{"compound": "zinc-blende aluminum antimonide", "method": "r2SCAN meta-GGA", "volume [Å³/atom]": 29.5, "experiment": "volume = 28.86 Å³/atom (diffraction)"}
{"compound": "orthorhombic KAgTe", "space_group": "Pnma", "method": "r²SCAN+rVV10", "volume [Å³/atom]": 28.4}
{"compound": "hexagonal ScVN2", "space_group": "P6_3/mmc", "method": "r2SCAN meta-GGA", "volume [Å³/atom]": 9.7}
{"compound": "orthorhombic Na2BaTiSe4", "space_group": "Fddd", "system": "nonmagnetic calculation", "method": "DFT (PBE)", "volume [Å³/atom]": 29.5}